compound, space group, system, theory, remark, mean atomic volume [Å³ per atom], expt.
Heusler LuCu2In, "Fm-3m, cubic", -, PET-MAD-S 1.6 (machine-learned potential), -, 17.1, volume = 17.24 Å³/atom (diffraction)
Pd4InBi, "P-6m2, hexagonal", -, PET-OMat-S (machine-learned potential), -, 18.1, -
ordered Ge0.25Si0.75, "P-4m2, tetragonal", (100) in-plane biaxial strain of +1.2%, GFN1-xTB (tight binding), -, 22.9, -
ordered In0.75Ga0.25P0.75As0.25, "R3m, rhombohedral", (0001) in-plane biaxial strain of -2%, DFT (PBE), -, 25.2, -
YPdSn, "F-43m, cubic", -, r2SCAN meta-GGA, -, 24.1, -
ilmenite-type nickel titanate, -, -, DFT (PBE), -, 10.2, volume = 10.08 Å³/atom (diffraction)
iron(III) bromide, "R-3, rhombohedral", -, rev-vdW-DF2, not the ground state, 27.0, -
magnesium chloride, "Pnnm, orthorhombic", -, PET-OMAD-S (machine-learned potential), -, 21.4, MgCl2 (P-3m1): volume = 22.68 Å³/atom (diffraction)
CoPt, "P6_3/mmc, hexagonal", -, DFT (PBEsol), -, 13.1, CoPt (P4/mmm): volume = 13.34 Å³/atom (diffraction)
ordered W0.75Mo0.25Si2, "C2/m, monoclinic", -1.5% uniaxial strain parallel to [010], MACE-MPA-0 (machine-learned potential), -, 13.4, -
beta-LiPb, Pm-3m, -, DFT (PBE), -, 22.9, volume = 21.84 Å³/atom (diffraction)
Li2CuW2O8, "P-1, triclinic", -, DFT (PBE), -, 11.3, volume = 10.64 Å³/atom (diffraction)